Computed values

Within SOGGA, tetragonal ordered CdGe$_{0.5}$Si$_{0.5}$P$_{2}$ (space group #82) is found to have a computed smallest direct gap of 1.276 eV.

trigonal TaNbCN (space group #164) (at the lattice parameters of TaMoCN) was studied in r2SCAN, where its resistivity at 300 K equals 47 μΩ cm.

Within MACE-MPA-0 (machine-learned potential), monoclinic Ti$_{3}$WAl$_{4}$ (space group #5) is found to have a shear modulus (Hill average) of 67.23 GPa, a Young's modulus (Hill average) of 174.5 GPa, a Poisson's ratio (Hill average) of 0.297, a longitudinal speed of sound in a polycrystal of 6.371 km/s, a transverse speed of sound in a polycrystal of 3.421 km/s and an elastic Debye temperature of 453.9 K.

Y6WO12 (space group R-3) (+2.4% uniaxial strain along [0001]) was studied in r2SCAN, where its volume equals 14 Å³/atom. In the lab, unstrained Y6WO12 (R-3) shows a volume of 13.48 Å³/atom (diffraction).